Simulation summary

Calculations on Fe3Pt2Ni5 (space group C2/m) with PBE yield a magnetization M of 1.20 μB per atom.
With MACE-MPA-0 (machine-learned potential), we obtain for EuBi2O4I (space group P4/mmm) a volume per atom of 19.4 A^3/atom. Experimentally, it has a volume of 18.52 Å³/atom (diffraction).
Calculations on SrZn2 (space group P6/mmm) (at 3 GPa) with PBEsol yield an a-axis length of 4.445 angstrom, a lattice constant c of 3.921 angstrom, a calculated density of 5.406 g/cm3, a mean nearest-neighbour distance of 2.787 angstrom and a mean Sr-site bond distance (CN = 14) of 3.328 angstrom.
With PBEsol, we obtain for GeSi3O8 (space group Immm) a ΔEf of -2.55 eV atom⁻¹.
Calculations on Mg6SeTe5 (space group P3m1) (applied [1-100]–[0001] shear of +5.4%) with HSEsol yield a calculated band gap of 2.67 eV.
Calculations on CdFeCoF6 (space group C2/c) with PBE+U yield a largest atomic spin magnetic moment of 3.780 μ_B.
With MACE-MPA-0 (machine-learned potential), we obtain for hafnium germanate (HfGeO4) (space group I4_1md) a volume per atom of 11.2 A^3/atom. Experiment gives HfGeO4 (I41/a) a volume of 10.34 Å³/atom (diffraction).
With PBE, we obtain for AlGa3O6 (space group R3) (remark: doubtful: it includes the strain energy of another functional's geometry) a ΔEf of -2.06 eV atom⁻¹.
Calculations on Al3Ta3N8 (space group R-3m) with HSE06 yield a calculated band gap of 2.43 eV.
With PBE, we obtain for a free-standing 2D crystal of SnBiInTe4 a calculated minimum direct energy gap of 0.662 eV.
With CHGNet 0.3.0 (machine-learned potential), we obtain for iron(III) niobate (FeNbO4) (space group Cmmm) (under biaxial strain of +2% in the (001) plane, other dimensions fixed) (remark: not the ground state) an E(ε) − E(0) of 10.15 meV atom⁻¹ and a mean in-plane stress σ∥ (positive = tensile) of 6.968 GPa.
Calculations on Sc3InN4 (space group R-3m) with PBE yield a calculated minimum direct energy gap of 1.654 eV.